r²SCAN+U run on Na2Co5I12 (P2/m, #10) finished: average volume per atom = 35 A^3/atom
HSE06 hybrid DFT run on HgGa4Sb4Se (R3m, #160) finished: average volume per atom = 29 A^3/atom
r2SCAN meta-GGA run on Nd2Cd4Sb2As3 (R-3m) finished: average volume per atom = 28 A^3/atom
r²SCAN+U run on Li5Mn3O8 (F222, #22) finished: average volume per atom = 8 A^3/atom
r²SCAN+rVV10 run on BiI3-type vanadium triiodide finished: average volume per atom = 34 A^3/atom
r2SCAN meta-GGA run on LiMgF3 (Im-3) finished: average volume per atom = 10 A^3/atom
r2SCAN meta-GGA run on HfNi4Pt (F-43m, #216) finished: average volume per atom = 13 A^3/atom
r2SCAN meta-GGA run on CoTaTe2 (P2_1/c, #14) finished: average volume per atom = 24 A^3/atom; vs measured: volume 22.21 Å³/atom (298 K, diffraction)
r2SCAN meta-GGA run on Na2PdSe2 (Immm, #71) finished: average volume per atom = 22 A^3/atom
LAK run on Li7P5 (I-42m, #121) finished: average volume per atom = 16 A^3/atom
GGA-PBE run on BeAlB (P-62m, #189) finished: average volume per atom = 9 A^3/atom
r2SCAN meta-GGA run on LuTiGe (I4/mmm, #139), ISPIN = 1 finished: average volume per atom = 20 A^3/atom
GGA-PBE run on PdO2 (palladium dioxide) (P4_2/mnm, #136) finished: average volume per atom = 11 A^3/atom
r2SCAN meta-GGA run on LiLaSi2O6 (C2/c, #15) finished: average volume per atom = 12 A^3/atom
r²SCAN+rVV10 run on (P4S4)(NH3)2 (P1) finished: average volume per atom = 16 A^3/atom
r2SCAN meta-GGA run on KMo3S3 (P63/m) finished: average volume per atom = 21 A^3/atom
r2SCAN meta-GGA run on spinel tin nitride finished: average volume per atom = 13 A^3/atom
GGA-PBEsol run on La2O3 (lanthanum oxide) (Pnma, #62) finished: average volume per atom = 15 A^3/atom; vs measured: La2O3 (Ia-3): volume 18.62 Å³/atom (diffraction)
r²SCAN+U run on Mn2Cr(PO4)2 (P2_1/c, #14) finished: average volume per atom = 12 A^3/atom
GGA-PBE run on EuSiN2 (P2_1/c, #14) finished: average volume per atom = 14 A^3/atom
r²SCAN+rVV10 run on Hg5W3S6 (P31m, #157) finished: average volume per atom = 22 A^3/atom
r²SCAN+U run on CePO4 (cerium phosphate) (P6_222, #180) finished: average volume per atom = 16 A^3/atom; vs measured: CePO4 (P21/c): volume 12.45 Å³/atom (diffraction)
r²SCAN+U run on V(OH)Br (I41md) finished: average volume per atom = 15 A^3/atom
HSE06 hybrid DFT run on CaBe2Sb2 (P-3m1, #164) finished: average volume per atom = 22 A^3/atom